Computed values

At the HSEsol level, monteponite (CdO) shows a T_Debye of 373 K. As measured, it has a Debye temperature of 415 K (cubic).

At the HSE06+D3 level, CoPS3 (C2/m) (remark: D3 may have made this false; near a switch in D3) shows a T_Debye of 355 K.

At the HSE06+D3 level, Gd3Ga5O12 (Ia-3d) shows a T_Debye of 518 K. Experiment gives it a Debye temperature of 520 K.

According to r²SCANh, IrSb3 (Im-3) has a T_Debye of 317 K. In the lab, it shows a Debye temperature of 303 K (skutterudite).

At the HSE level, rock-salt LaN (Fm-3m) shows a T_Debye of 419 K. Experiment gives LaN (Fm-3m) a Debye temperature of 300 K (B1, calorimetric, computed per mole of metal atoms, not per mole of all atoms, low-temperature specific heat).

At the r²SCAN0 level, half-Heusler TiNiSn (F-43m) shows a T_Debye of 434 K. Experimentally, it has a Debye temperature of 417 K (calorimetric, low-temperature specific heat).

At the HSE level, pyrite-type PtSb2 (Pa-3) shows a T_Debye of 308 K. Experimentally, it has a Debye temperature of 325 K (single crystal, 300 K, calorimetric, approximate, heat capacity).

At the r²SCAN0 level, fcc Ir shows a T_Debye of 482 K. As measured, it has a Debye temperature of 430 K (moderate-temperature value).

At the PBE0 level, PtHg2 (P4/mmm) shows a T_Debye of 182 K. When it is measured, the Debye temperature is 167 K (tetragonal, from recoil-free fraction, two-phase HgPt + Hg2Pt sample, 199Hg Mössbauer spectroscopy).

According to r²SCANh, ordered Mg0.75Cd0.25 (P6_3/mmc) has a T_Debye of 318 K. In experiments on Mg0.75Cd0.25 (P63/mmc), the Debye temperature is 290 K (calorimetric, low-temperature limit).

At the B3LYP level, rock-salt EuS (Fm-3m) shows a T_Debye of 273 K. In experiments on EuS (Fm-3m), the Debye temperature is 276 K (NaCl type, from elastic constants).

At the HSEsol level, α-Bi2Te3 shows a T_Debye of 157 K. When Bi2Te3 (R-3m) is measured, the Debye temperature is 164 K (from elastic constants, continuous-wave resonance).

At the r²SCANh level, AlB2-type CrB2 shows a T_Debye of 1018 K. In the lab, it shows a Debye temperature of 690 K (calorimetric, corrected for antiferromagnetic magnon contribution, low-temperature heat capacity).

According to HSE06+D3, Nd2Zr2O7 (Fd-3m) has a T_Debye of 544 K. Experimentally, Nd2Zr2O7 (Fd-3m) has a Debye temperature of 514 K (pyrochlore, powder, calorimetric, heat capacity).

At the B3LYP level, orthorhombic ZnSb shows a T_Debye of 248 K. In experiments on it, the Debye temperature is 225 K (orthorhombic, 80 K).

According to HSE, B3 AlP has a T_Debye of 565 K. Measurements on it find a Debye temperature of 687 K (300 K).

According to HSE06+D3, RbBi2 (Fd-3m) has a T_Debye of 127 K. When RbBi2 (Fd-3m) is measured, the Debye temperature is 127 K (single crystal, calorimetric, low-temperature specific heat).

At the r²SCANh level, Mn3Sn (P63/mmc) shows a T_Debye of 314 K.

At the HSE06+D3 level, rock-salt NaCl (Fm-3m) shows a T_Debye of 338 K. As measured, it has a Debye temperature of 281 K (representative value).

According to HSE, Ti2AlC MAX phase has a T_Debye of 774 K. As measured, Ti2AlC (P63/mmc) has a Debye temperature of 741 K (polycrystal, from elastic constants, resonant ultrasound spectroscopy).

According to PBE0, α-Al2O3 (R-3c) has a T_Debye of 1036 K. In the lab, it shows a Debye temperature of 1029 K (corundum, polycrystal, 298 K, from elastic constants).

At the r²SCAN0 level, tetragonal γ-LiAlO2 shows a T_Debye of 706 K. Experiment gives LiAlO2 (phase not stated) a Debye temperature of 676 K (calorimetric, low-temperature heat capacity).

According to PBE0, orthopyroxene MnGeO3 has a T_Debye of 438 K. Experimentally, MnGeO3 (Pbca) has a Debye temperature of 230 K (orthopyroxene (enstatite type), calorimetric, from heat capacity between 15.6 and 29 K).

According to HSE, B3 AlSb has a T_Debye of 300 K. Experimentally, it has a Debye temperature of 292 K.